1. CoFe2Pd3 in P4/mmm, (110) facet, 7.5 Å film: DFT-PBEsol surface energy σ 2.16 J m-2
2. AlMoN2Ta2 in P21/m: r2SCAN+SOC D(E) averaged from about 0.4 eV below to about 0.4 eV above EF 0.360 states/eV per atom
3. Ag3Sn in Imm2: DFT-PBEsol mean atomic volume 18.3 Å³ per atom; vs lab value: Ag3Sn (Pmmn): volume 18.49 Å³/atom (diffraction)
4. Cl4I2K2Te in I4/mmm: DFT-r2SCAN 50th-percentile optical transition energy 4.930 eV
5. Hf3SSe7Sn in P3m1, neutral missing Se atom (v_Se) (site 5 of 7), 36-atom cell, from the pure elements: rVV10 (remark: doubtful) formation energy 3.44 eV
6. AuIrLa3 in Cmcm, neutral antisite Ir on the La sublattice (Ir_La) (4-fold site), 30-atom cell, from the pure elements: DFT-r2SCAN formation energy 2.60 eV
7. CI2Y2 in P-3m1, 2D form, 2 layers: rVV10 E_vac − E_VBM 5.22 eV
8. AuNiSn6 in R-3, (10-10) facet, 5.5 Å film: DFT-HSE06 electron work function 4.31 eV
9. Ga9Mg2Zn in P4/mmm, neutral missing Mg atom (v_Mg), 24-atom cell: DFT-r2SCAN D(E) averaged from about 0.4 eV below to about 0.4 eV above EF 0.336 states/eV per atom
10. FGeSr, (11-20)-cut slab, about 8 Å thick (on the ordered crystal's own axes), with Sn for the outermost Ge: HSEsol computed E_gap 0.56 eV
11. ordered Ge0.5Sn0.25Si0.25O2 in Imm2: DFT (LDA) (remark: doubtful: it includes the strain energy of another functional's geometry) enthalpy of formation -2.22 eV/atom
12. ordered FeCoPd2As1.5P0.5 in Fmm2: DFT-r2SCAN mean atomic volume 13.5 Å³ per atom